First-principles data

At the DFT-r2SCAN level, Al on the Si site (Al_Si) (site 2 of 2) in SnGeSi2O8 (space group P1) (substituted fraction x = 1/4) shows a lattice parameter a of 5.150 Å, a unit-cell parameter b of 5.010 Å, a c of 7.250 Å, an average bond length at the dopant site (4 nearest neighbors) of 1.738 Å and a relative change in volume per atom of 3.009 %.

At the DFT-PBE level, HfPdBi (space group I4mm) shows a lattice parameter a of 3.378 Å, a c of 11.72 Å, a mass density of 12.27 g cm⁻³, a mean nearest-neighbour distance of 2.920 Å and a minimum nearest-neighbour distance of 2.770 Å.

At the DFT-PBEsol level, anti-ThCr2Si2-type La2BiO2 shows a lattice parameter a of 4.031 Å, a c of 14.05 Å, a mass density of 7.549 g cm⁻³, a mean nearest-neighbour distance of 2.613 Å and a minimum nearest-neighbour distance of 2.350 Å. Measurements on it find a = 4.084 Å (powder).

At the DFT-r2SCAN level, alpha-germanium telluride (space group R3m) shows a lattice parameter a of 4.178 Å, a c of 10.97 Å, a mass density of 6.015 g cm⁻³, a mean nearest-neighbour distance of 2.811 Å and a minimum nearest-neighbour distance of 2.811 Å. As measured, it has a = 4.19, c = 10.6 Å (rhombohedrally distorted NaCl type) and a density of 6.14 g/cm³.